First-principles data

PET-OMat-S (machine-learned potential) run on layered perovskite VSr2O4, under biaxial strain of +3% in the (001) plane, other dimensions fixed (remark: without LO-TO splitting) finished: ω_max(Γ) = 577 cm^-1 [observed: unstrained VSr2O4 (I4/mmm): highest zone-centre phonon = 605 cm⁻¹ (polycrystal, 280 K, Lorentz fit to infrared reflectivity)]